DFT results

CdHg3Mg4S2Se6 (Cm), +1% uniaxial strain along [010] by DFT-HSE06 => volume 27.0 Å³ per atom
Ag3Ba2SrAsSb2 (No. 38) by PET-OMat-S (machine-learned potential) => volume 29.1 Å³ per atom
P4SiSe8 (No. 216) by SevenNet-0 (machine-learned potential) => volume 26.4 Å³ per atom
LaNi2In (Pmma) by DFT-r2SCAN => volume 19.3 Å³ per atom
In2Cu (No. 164) by PET-MAD-S 1.6 (machine-learned potential) => volume 21.0 Å³ per atom
Mg2Ta2O7 (No. 12) by DFT-HSE06 => volume 13.6 Å³ per atom
Zr3ZnP (No. 63) by HSEsol (remark: doubtful: it relaxed to a cell whose proportions differ from the given one's by over 8%) => volume 19.6 Å³ per atom
Nb4C5 (No. 87) by DFT-r2SCAN => volume 12.2 Å³ per atom
NaAgTlAlS4 (No. 82) by DFT-HSE06 => volume 24.5 Å³ per atom
ErTlS2 (No. 166) by DFT-PBEsol => volume 24.5 Å³ per atom [experiment: volume = 25.43 Å³/atom (diffraction)]
TiCo4Al3 (P4/mmm), +1.2% biaxial strain in the (110) plane by DFT-PBEsol => volume 11.8 Å³ per atom
Li4Sr4Bi3Sb (I4mm), -0.75% uniaxial strain along [100] by PET-OMAD-S (machine-learned potential) => volume 28.0 Å³ per atom
FeNi (No. 221) by SevenNet-l3i5 (machine-learned potential) => volume 11.3 Å³ per atom [experiment: FeNi (P4/mmm): volume = 11.49 Å³/atom (diffraction)]
Ag5Cu3 (P2/m) by DFT-PBEsol => volume 14.7 Å³ per atom
Ti4RuAu (No. 123) by MACE-MPA-0 (machine-learned potential) => volume 16.2 Å³ per atom
ordered Mg0.8Zn0.2Se0.4Te0.6 (No. 8) by DFT-r2SCAN => volume 29.6 Å³ per atom
Ti5WMn4 (No. 123), at p = 4 GPa by r2SCAN+SOC => volume 13.3 Å³ per atom
Mg2ZnS2Te (P3m1) by SevenNet-0 (machine-learned potential) => volume 20.2 Å³ per atom
NaRuO3 (No. 167) by MACE-MPA-0 (machine-learned potential) (remark: not the ground state) => volume 11.2 Å³ per atom
Pb5Ge4Si7 (Pm) by PET-MAD-S 1.6 (machine-learned potential) => volume 26.3 Å³ per atom
Pb2ZnWO6 (No. 87) by SevenNet-0 (machine-learned potential) => volume 13.4 Å³ per atom
dry ice (CO2) by DFT (LDA) => volume 12.4 Å³ per atom [experiment: volume = 14.82 Å³/atom (150 K, diffraction)]
TiMnFePt (No. 47) by DFT-PBEsol => volume 13.3 Å³ per atom
AgScSe2 (No. 156) by PET-MAD-S 1.6 (machine-learned potential) => volume 23.9 Å³ per atom
LaCdGa2Al4 (No. 123) by DFT-PBEsol => volume 20.2 Å³ per atom
GaB2NAs2 (No. 156) by DFT-r2SCAN => volume 13.1 Å³ per atom
PoCl2 (No. 123), starting symmetry: Pmmm by PBEsol+SOC (remark: doubtful: it relaxed to a cell whose proportions differ from the given one's by over 8%) => volume 28.3 Å³ per atom [experiment: PoCl2 (Pmmm): volume = 23.77 Å³/atom (diffraction)]
Ba2HfGeO6 (P4/mmm), +2% uniaxial strain along [100] by PET-OMat-S (machine-learned potential) => volume 13.9 Å³ per atom
Ni4Ag (I4/m) by DFT-r2SCAN => volume 11.9 Å³ per atom
GaAlBSb3 (No. 8) by SCAN => volume 24.8 Å³ per atom
SrZn4Ge3 (No. 123) by PBEsol+D3(BJ) => volume 18.1 Å³ per atom
GeSe2 (No. 43), (100)-plane biaxial strain: -2.4% by DFT-PBEsol => volume 27.8 Å³ per atom